DFT results

anatase titania in I41/amd, at 1.5 GPa
functional: PBEsol
a-axis length: 3.769 Å
c-axis length: 9.508 Å
density: 3.928 g/cm^3
average nearest-neighbor distance: 1.926 Å
min. O–1NN distance: 1.926 Å
maximum first-shell O–neighbour separation r_max: 1.980 Å
experiment: TiO2 (anatase, I41/amd) at ambient pressure: a = 3.784, c = 9.507 Å, density = 3.9 g/cm³ (theoretical density)

CaCuO2 in P4/mmm
functional: revPBE
average volume per atom: 12.3 Å^3/atom

ZrSiC2 in R3m, on the lattice of TiSiC2
functional: rev-vdW-DF2
computed minimum direct band gap: 0.950 eV

NaCl-type scandium monoarsenide, -2.4% biaxial strain in the (001) plane
functional: PBEsol
ρλ along the c-axis: 36.47 10⁻¹⁶ Ω m²
E_strain: 18.41 meV atom⁻¹
half-trace of the in-plane stress tensor (compression negative): -6.575 GPa

ZrCo2Si2 in Fmmm
functional: PBEsol
average volume per atom: 13.2 Å^3/atom

spinel cadmium aluminum sulfide in Fd-3m
functional: PBEsol
density: 3.631 g/cm^3
average nearest-neighbor distance: 2.433 Å
a-axis length: 10.25 Å
mean bond length between the Cd site and its 4 nearest neighbours: 2.472 Å
experiment: density = 3.65 g/cm³ (spinel, high-pressure phase, made at 4.5 GPa and 400 C, X-ray density), a = 10.24 Å (powder, experimental value quoted from ICSD 43025)

diamond cubic elemental silicon in Fd-3m
functional: HSE06
computed energy gap: 1.17 eV
experiment: band gap = 1.1 eV (crystalline)

SrMg2Sb2 in P-3m1
functional: PBEsol
heat of formation: -0.76 eV/atom